Calculated properties

| formula | symmetry | case | expt. | functional | atomic volume [A^3/atom] |
|---|---|---|---|---|---|
| W2TiVS8 | Cmm2 | - | - | PBEsol | 18 |
| S₂SeZn₃ | #21 | +1.2% uniaxial strain parallel to [010] | - | PET-MAD-S 1.6+D3(BJ) (machine-learned potential) | 18 |
| CMgSeSn | #160 | - | - | RPBE | 23 |
| Al₂CuIrSc₄ | #166 | (0001) biaxial strain, ε = -1% | - | SevenNet-0 (machine-learned potential) | 18 |
| hexagonal lutetium oxide | - | - | Lu2O3 (I213): volume 13.94 Å³/atom (diffraction) | MACE-MPA-0 (machine-learned potential) | 13 |
| Au2ZnHfS4 | I-42m | - | - | PBEsol | 22 |
| Ga3PAs2 | P3m1 | +0.75% biaxial strain in the (0001) plane | - | PBE | 23 |
| SiSn | #8 | +1.5% uniaxial strain parallel to [010] | - | GFN1-xTB (tight binding) | 27 |
| BiSbSe3 | Cm | at 6 GPa | - | PBE+D3(BJ) | 24 |
| La2AsN2 | I4/mmm | at 2 GPa | - | PBEsol | 20 |
| NbO₈TaV₂ | #21 | - | - | PBE | 12 |
| AlB2-type titanium diboride | #191 | - | volume 8.55 Å³/atom (diffraction) | r2SCAN | 9 |
| Ba₂Sn₃ | #71 | (010) biaxial strain, ε = -0.8% | - | PET-OMat-S (machine-learned potential) | 37 |
| In₂STe | #69 | (100) biaxial strain, ε = +1% | - | r2SCAN | 31 |
| BrMoTe₄ | #2 | pressurized to 2 GPa | - | r2SCAN+rVV10 | 29 |
| Al₃La₂O₉Y | #65 | - | - | PBE | 11 |
| willemite-II silicon nitride | - | +1.6% uniaxial strain parallel to [001] | unstrained Si3N4 (P63/m): volume 10.39 Å³/atom (150 K, diffraction) | PBE | 10 |
| Li2TaNbO6 | R3 | +0.75% biaxial strain in the (0001) plane | - | PBE | 11 |
| AgAuIn₄Sn₄ | #5 | - | - | PET-OMat-S (machine-learned potential) | 26 |
| alpha-SnSe | Pnma | - | SnSe (Fm-3m): volume 27.27 Å³/atom (diffraction) | LDA | 26 |
| Ge₅Pb₃ | #8 | - | - | PET-MAD-S 1.6 (machine-learned potential) | 30 |
| Mn₂O₁₁Sb₂Ti₂ | #12 | - | - | PBE+U | 12 |
| CuPt-ordered GaInP₂ | - | (0001) biaxial strain, ε = +1.5% | - | PBEsol | 23 |
| HgPb₆Se₈Zn | #10 | - | - | GFN1-xTB (tight binding) | 25 |
| CoFe | #187 | - | CoFe (Pm-3m): volume 11.66 Å³/atom (diffraction) | EAM (force field) | 11 |
| NiPtSi₂ | #26 | - | - | PET-OMat-S (machine-learned potential) | 14 |
| CSi₂ | #156 | - | - | PBEsol | 13 |
| Hf3NiSi4 | Pm | at 7.5 GPa | - | PBEsol | 15 |
| Nb₂O₆PbSr | #123 | +1% uniaxial strain parallel to [001] | - | PBE | 14 |
| CsNb₂O₇Tl | #123 | - | - | PBEsol | 15 |
| Hg₂Se₃Zn | #5 | - | - | PBE | 27 |
| AlSb | F-43m | - | volume 28.86 Å³/atom (diffraction) | PBE | 30 |